{"compound": "Mg2Ga2Se3Te2", "space_group": "P-3m1, trigonal", "method": "B1WC", "theoretical direct band gap [eV]": 2.176}
{"compound": "α-AgGaO2", "space_group": "R-3m, rhombohedral", "system": "-1% equibiaxial strain in (0001)", "method": "rVV10", "theoretical direct band gap [eV]": 1.759, "observed": "unstrained AgGaO2 (β, Pna21): band gap = 2.1 eV"}
{"compound": "LiLuS2", "space_group": "P-3m1, trigonal", "method": "TASK", "theoretical direct band gap [eV]": 3.947}
{"compound": "GaAl2As3", "space_group": "I-4m2, tetragonal", "system": "at p = 2 GPa", "method": "vdW-DF2", "theoretical direct band gap [eV]": 0.742}
{"compound": "GeBi4Te7", "space_group": "P-3m1, trigonal", "system": "ε_biax = -3% in the (0001) plane, all other strains zero", "method": "GLLB-SC", "theoretical direct band gap [eV]": 0.958, "observed": "unstrained GeBi4Te7 (P-3m1): band gap = 0.22 eV (0 K)"}
{"compound": "Ag3PS4", "space_group": "I-42m, tetragonal", "method": "DFT (LDA)", "theoretical direct band gap [eV]": 1.161, "observed": "Ag3PS4 (Pmn21): optical gap = 2.43 eV (at room temperature, by diffuse reflectance)"}
{"compound": "ordered Zr0.5Ti0.5O2", "space_group": "I41md, tetragonal", "method": "hybrid DFT (HSE06)", "theoretical direct band gap [eV]": 4.095, "observed": "Zr0.5Ti0.5O2 (alloy, Pbcn): band gap = 3.65 eV (diffuse reflectance at room temperature)"}
{"compound": "ordered Hf0.5Zr0.5GeO4", "space_group": "I-4m2, tetragonal", "system": "+0.8% equibiaxial strain in (100)", "method": "DD-r2SCANH", "theoretical direct band gap [eV]": 7.304}
{"compound": "Li2ZrF6", "space_group": "P-31m, trigonal", "method": "GW (G₀W₀@r2SCAN)", "theoretical direct band gap [eV]": 11.19}
{"compound": "LiAl2TaO6", "space_group": "Pnnm", "method": "vdW-DF", "theoretical direct band gap [eV]": 3.846}
{"compound": "27R-SiC", "space_group": "R3m, rhombohedral", "system": "uniaxial [0001] strain of -1%", "method": "DD-r2SCANH", "theoretical direct band gap [eV]": 4.578, "observed": "unstrained SiC (3C, F-43m): smallest direct gap = 6.0 eV (298 K)"}
{"compound": "InCl", "space_group": "Cmcm, orthorhombic", "system": "+1.5% equibiaxial strain in (001)", "method": "DFT (LDA)", "theoretical direct band gap [eV]": 0.808}
{"compound": "Rb2Cu2HfS4", "space_group": "C222, orthorhombic", "system": "uniaxial [001] strain of +1.5%", "method": "hybrid DFT (HSE06)", "theoretical direct band gap [eV]": 3.503, "E_strained − E_unstrained [meV atom⁻¹]": 1.048, "applied uniaxial stress (σ > 0 for tension) [GPa]": 0.897}
{"compound": "PdZnF4", "space_group": "I-4, tetragonal", "method": "CAM-B3LYP", "remark": "doubtful: it relaxed to a cell whose proportions differ from the given one's by over 8%", "theoretical direct band gap [eV]": 7.343}
{"compound": "CsHg2InSe4", "space_group": "I222, orthorhombic", "method": "r2SCAN+rVV10", "theoretical direct band gap [eV]": 1.710}
{"compound": "CsLi2As", "space_group": "Pmmn, orthorhombic", "method": "hybrid DFT (HSE06)", "theoretical direct band gap [eV]": 1.512}
{"compound": "BaHfN2", "space_group": "I-42d, tetragonal", "method": "RS-DDH", "theoretical direct band gap [eV]": 3.297, "observed": "BaHfN2 (P4/nmm): smallest direct gap = 2.18 eV (298 K, diffuse reflectance)"}
{"compound": "PbSnS2", "space_group": "R-3m, rhombohedral", "method": "DFT (r2SCAN)", "remark": "doubtful: the gap is so narrow that the bands may be crossed or inverted", "theoretical direct band gap [eV]": 0.077}
{"compound": "CClN", "space_group": "Pmmn, orthorhombic", "method": "HISS", "theoretical direct band gap [eV]": 8.181}
{"compound": "HgGa4Bi4Se", "space_group": "R3m, rhombohedral", "method": "HSEsol+SOC", "remark": "doubtful: the gap is so narrow that the bands may be crossed or inverted", "theoretical direct band gap [eV]": 0.020}
{"compound": "SrZrP2O8", "space_group": "C2/m, monoclinic", "method": "hybrid DFT (HSE06)", "theoretical direct band gap [eV]": 5.913}
{"compound": "Ag8SF6", "space_group": "R-3, rhombohedral", "method": "hybrid DFT (HSE06)", "theoretical direct band gap [eV]": 1.385}
{"compound": "ordered LiMg0.5Hg0.5N", "space_group": "R3m, rhombohedral", "method": "CAM-B3LYP", "theoretical direct band gap [eV]": 3.250}
{"compound": "ordered Mg0.4Zn0.6S", "space_group": "Imm2, orthorhombic", "method": "hybrid DFT (HSE06)", "theoretical direct band gap [eV]": 3.700}
{"compound": "RaPbWO6", "space_group": "P312", "method": "DFT (r2SCAN)", "theoretical direct band gap [eV]": 1.706}
{"compound": "ordered Cs0.5Rb0.5BiF4", "space_group": "C2, monoclinic", "method": "hybrid DFT (HSE06)", "theoretical direct band gap [eV]": 6.103}
{"compound": "SnO", "space_group": "Pmn21", "system": "+1% biaxial strain in the (001) plane", "method": "hybrid DFT (HSE06)", "theoretical direct band gap [eV]": 2.892, "observed": "unstrained SnO (P4/nmm): smallest direct gap = 2.27 eV"}
{"compound": "MgLu2TiO6", "space_group": "R-3", "method": "hybrid DFT (HSE06)", "theoretical direct band gap [eV]": 5.137}
{"compound": "Hg4BeSeTe4", "space_group": "R3m, rhombohedral", "method": "B3LYP", "theoretical direct band gap [eV]": 0.325}
{"compound": "LiFeO3", "space_group": "R-3, rhombohedral", "method": "M05-2X", "theoretical direct band gap [eV]": 5.102, "largest local spin magnetic moment μ_spin [Bohr magnetons]": 3.226}
{"compound": "PSeCl", "space_group": "R3m, rhombohedral", "method": "DD-PBE0", "theoretical direct band gap [eV]": 1.323}
{"compound": "PtAs2", "space_group": "C2/c, monoclinic", "method": "hybrid DFT (HSE06)", "theoretical direct band gap [eV]": 1.459}